{"compound": "TiAu₂", "space_group": "No. 139", "method": "vdW-DF-cx", "remark": "in its own antiferromagnetic order", "magnetic moment [μB/atom]": 0.00}
{"compound": "ZnMn2O4", "space_group": "I41/amd", "method": "BLYP", "remark": "in its own antiferromagnetic order", "magnetic moment [μB/atom]": 0.00}
{"compound": "InCl₃", "space_group": "No. 12", "method": "vdW-DF-cx", "volume [Å³/atom]": 27.2}
{"compound": "antifluorite Li₂Te", "method": "r2SCAN+D3", "lattice constant a [Å]": 6.441, "experiment": "a = 6.517 Å (antifluorite)"}
{"compound": "pyrochlore Nd₂Zr₂O₇", "method": "r2SCAN+D3", "longitudinal speed of sound [km/s]": 6.94, "transverse speed of sound [km/s]": 3.88, "Debye temperature [K]": 535, "experiment": "Debye temperature = 514 K (pyrochlore, powder, calorimetric, heat capacity)"}
{"compound": "CuH", "space_group": "No. 186", "method": "BLYP", "volume [Å³/atom]": 8.6, "experiment": "volume = 8.36 Å³/atom (diffraction)"}
{"compound": "tetragonal Fe₂B", "method": "vdW-DF2", "formation energy [eV/atom]": -0.14, "experiment": "formation enthalpy = -71.2 kJ/mol, or -0.246 eV/atom (tetragonal)"}
{"compound": "KCu₃S₂", "space_group": "No. 12", "method": "vdW-DF3-opt2", "calculated band gap [eV]": 0.44, "experiment": "band gap = 1.46 eV (powder, UV-vis absorption)"}
{"compound": "bismuthinite (Bi₂S₃)", "method": "vdW-DF3-opt2", "lattice constant a [Å]": 11.253, "lattice constant b [Å]": 4.000, "lattice constant c [Å]": 11.042, "experiment": "a = 11.322 Å (powder X-ray diffraction, on the paper's own axes)"}
{"compound": "antifluorite Na₂Te", "method": "r2SCAN0", "calculated least direct gap [eV]": 3.85}
{"compound": "orthorhombic ZnSiN₂", "method": "rev-vdW-DF2", "formation energy [eV/atom]": -0.90}
{"compound": "diopside (CaMgSi₂O₆)", "space_group": "No. 15", "method": "r2SCANh", "calculated least direct gap [eV]": 6.91}
{"compound": "cryolite-type K₃YF₆", "space_group": "No. 14", "method": "HSE06 hybrid DFT", "volume [Å³/atom]": 19.0}
{"compound": "antifluorite Mg2Ge", "space_group": "Fm-3m", "method": "rVV10", "volume [Å³/atom]": 22.2}
{"compound": "zincblende AlP", "space_group": "No. 216", "method": "revPBE+D3", "highest phonon at Γ with LO-TO splitting [cm⁻¹]": 508, "LO phonon at Γ [cm⁻¹]": 508, "experiment": "zone-centre LO phonon = 15.03 THz"}
{"compound": "blue vitriol (CuSO₄·5H₂O)", "method": "HSE06+D3", "calculated least direct gap [eV]": 4.50}